Formula  Space group  Theory  Result  experimental value
BaSr2MgBr8 (barium strontium magnesium bromide)  P2/m  DFT (r2SCAN)  r2SCAN-calculated gap in the absence of spin-orbit effects 4.58 eV  -
Dy2 O2 S1  P-3m1  DFT (r2SCAN)  ΔEf -3.56 eV per atom  formation enthalpy -1762 kJ/mol (powder, average of compiled experimental values)
Cr1 S6 Sb2  C2/m  r2SCAN+rVV10  density of electronic states at εF 0.26 per eV per atom  -
FePO4  I-4  r2SCAN+U  magnetization M 0.00 Bohr magnetons per atom  -